In the lab, unstrained SiO2 (C2221) shows a volume of 15.08 Å³/atom (diffraction). At the Tersoff (force field) level, orthorhombic tridymite (SiO₂) (No. 20) ([100] axis strained uniaxially by +1.6%) shows a mean atomic volume of 15.9 Å³ per atom.
At the DFT-LDA level, MgHg6Se6Te (R3m) shows a mean atomic volume of 28.7 Å³ per atom.
At the GGA-PBEsol level, ZnCN₂ (No. 166) shows a single-crystal elastic constant C33 of 412.7 GPa, a single-crystal elastic constant C44 of 10.43 GPa and a Poisson's ratio (Hill) of 0.378.
At the PET-MAD-S 1.6 (machine-learned potential) level, YSe2 (P4/nmm) shows an ω_max(Γ) of the simulation cell of 216.3 1/cm.